Simulation summary

As measured, ZnSiP2 (I-42d) has a = 5.399 Å (chalcopyrite, 298 K). Within HSE06+D3, chalcopyrite ZnSiP2 (I-42d) is found to have a length of lattice vector a of 5.336 Å and a c-axis length of 10.345 Å.
In experiments on YPtSb (F-43m), a = 6.538 Å (MgAgAs type). Within BEEF-vdW, half-Heusler YPtSb is found to have a length of lattice vector a of 6.654 Å.
Experiment gives TiB2 (P6/mmm) a = 3.028, c = 3.228 Å. Within r²SCAN+D4, AlB2-type TiB2 is found to have a length of lattice vector a of 3.017 Å and a c-axis length of 3.203 Å.
In the lab, AgI (F-43m) shows a = 6.47 Å (cF8). AgI (F-43m) was studied in HSE06+D3, where its length of lattice vector a equals 6.468 Å.
In experiments on LiI (Fm-3m), a = 6.012 Å (NaCl structure, 298 K). Within BEEF-vdW, LiI (Fm-3m) is found to have a length of lattice vector a of 6.046 Å.
When CuCl (F-43m) is measured, a = 5.41 Å (zincblende (B3), 298 K). Within rVV10, nantokite (CuCl) is found to have a length of lattice vector a of 5.433 Å.
In the lab, NdFeO3 (Pnma) shows a = 3.87 Å (perovskite, cubic or pseudocubic cell, on the paper's own axes). Within LAK, NdFeO3 (Pnma) is found to have a length of lattice vector a of 5.664 Å, a b of 7.848 Å and a c-axis length of 5.489 Å.
When La3Te4 (I-43d) is measured, a = 9.619 Å (diffraction). Within HSEsol, La3Te4 (I-43d) is found to have a length of lattice vector a of 9.551 Å.
In experiments on AgInSe2 (I-42d), a = 6.102, c = 11.69 Å (chalcopyrite, 298 K). Within PBE, chalcopyrite AgInSe2 (I-42d) is found to have a length of lattice vector a of 6.196 Å and a c-axis length of 12.072 Å.
Experimentally, Li2ZrO3 (C2/c) has a = 5.427, b = 9.031, c = 5.423 Å (powder X-ray diffraction, on the paper's own axes). monoclinic Li2ZrO3 was studied in vdW-DF3-opt2, where its length of lattice vector a equals 5.344 Å, its b equals 9.047 Å, its c-axis length equals 5.381 Å and its β equals 111.57 deg.
When Sr4V2O4(Se2O5)(SeO3)4 (Fdd2) is measured, a = 12.158, b = 25.161 Å (single crystal, 296 K, single-crystal X-ray diffraction, on the paper's own axes). Within RPBE, Sr4V2O4(Se2O5)(SeO3)4 (Fdd2) (remark: it relaxed far from the starting structure) is found to have a length of lattice vector a of 12.468 Å, a b of 27.026 Å and a c-axis length of 13.755 Å.
In the lab, TiCo (Pm-3m) shows a = 2.996 Å (CsCl type (B2)). Within B3LYP, B2 TiCo (Pm-3m) is found to have a length of lattice vector a of 3.030 Å.